formula, symmetry, case, experiment, theory, result
HfLu2CaO6, Pmn21, non-spin-polarized, -, r2SCAN, theoretical band gap 2.97 eV
Al3AsO6, P21/m, -, -, r²SCAN+rVV10, formation energy -2.79 eV/atom
NaScS2, R-3m, -, -, HSE06, theoretical least direct gap 3.69 eV; density 2.73 g/cm³; energy above competing phases -160 meV/atom
Nb3B4, Immm, -, -, PBE, magnetic moment 0.00 μB/atom
Be3OC2N4, P3m1, -, -, r2SCAN, volume 8.4 Å³/atom
dicalcium silicide, Fm-3m, "gap: HSE06, wavelength: 589, thickness: 500", "Ca2Si (Pnma): refractive index = 3.53 (film, transmission and reflection spectra)", "an independent-particle absorption spectrum (r²SCAN, shifted to HSE06's gap)", theoretical height of the onset of absorption above the band gap 0.04 eV; refractive index at 589 nm 2.95; birefringence at 589 nm 0.000
ReCaN3, Cc, -, -, r2SCAN, formation energy -0.55 eV/atom
SnS4, P-1, -, -, r²SCAN+rVV10, volume 24.7 Å³/atom
NaSrGdCl6, P3, -, -, r²SCAN+rVV10, volume 23.2 Å³/atom
VLaSrO4, I4mm, -, -, r2SCAN, density 6.04 g/cm³; energy above competing phases -16 meV/atom; cohesive energy 6.33 eV/atom; states at Fermi level 0.14 per eV per atom
SnFe2S4, I4, -, "SnFe2S4 (distorted inverse spinel, I41/a): density = 4.32 g/cm³ (single crystal, X-ray density, X-ray diffraction)", r2SCAN, density 3.74 g/cm³; energy above competing phases 56 meV/atom; cohesive energy 3.96 eV/atom
CaScMoO4, Pnma, -, -, r²SCAN+U, density 4.90 g/cm³; energy above competing phases -8 meV/atom
O3-VNaS2, -, -, VNaS2 (R3m): volume = 16.98 Å³/atom (diffraction), r2SCAN, volume 18.0 Å³/atom
Bi2SnBa, P4/mmm, -, -, r2SCAN, formation energy -0.46 eV/atom
ZnAgSi3P5, P1, -, -, DD-r²SCANH with spin-orbit coupling, excess of the least direct gap over the band gap by DD-r2SCANH 0.23 eV
MnLiP, P4/nmm, -, -, HSE06+D3, magnetic moment 0.00 μB/atom
La2FeAs4, P21, -, -, r2SCAN, volume 23.9 Å³/atom
B2SO6, P43212, -, -, PBE0, formation energy -1.80 eV/atom
FeCoIr2, P2/m, -, -, r2SCAN, formation energy -0.06 eV/atom
MoBa5Si2O12, C2, -, -, r2SCAN, formation energy -3.04 eV/atom
Ru2Na3P2, I4/mmm, -, -, r2SCAN, volume 21.1 Å³/atom
TlNaSe2, I4/mcm, -, -, "PBEsol, quasi-harmonic to first order", mean linear thermal expansion at 300 K by PBEsol 34.7 10⁻⁶/K; mean Grüneisen parameter at 300 K by PBEsol 1.69; thermal pressure coefficient at 300 K by PBEsol 2.69 MPa/K
NiLa9, P-6m2, -, -, PBE, density 6.22 g/cm³; energy above competing phases 56 meV/atom; cohesive energy 4.31 eV/atom; states at Fermi level 1.66 per eV per atom
RbCaSb, P4/nmm, start: HSE06, -, derived from G0W0 from HSE06, widening of HSE06's gap by G0W0 0.58 eV
Hf2Sr2BaO7, I4/mmm, -, -, PBE0, formation energy -3.35 eV/atom
GaMn3Ti2, C2/m, -, -, r2SCAN, density 6.22 g/cm³; energy above competing phases 35 meV/atom; cohesive energy 3.86 eV/atom; states at Fermi level 0.85 per eV per atom
NiCaO3, C2/m, -, -, r²SCAN+U, volume 11.0 Å³/atom
TiCo2Sb, Fm-3m, -, -, r2SCAN, density 8.55 g/cm³; energy above competing phases 220 meV/atom; cohesive energy 4.44 eV/atom; states at Fermi level 0.26 per eV per atom
CsMgVF6, Imma, -, -, r²SCAN+U, volume 15.4 Å³/atom
InPtCa, Pnma, -, -, r2SCAN, formation energy -0.94 eV/atom
LiNaS, P213, -, -, r2SCAN, formation energy -1.34 eV/atom
RuVTe, F-43m, -, -, r2SCAN, density 8.40 g/cm³; cohesive energy 4.61 eV/atom; states at Fermi level 0.593 per eV per atom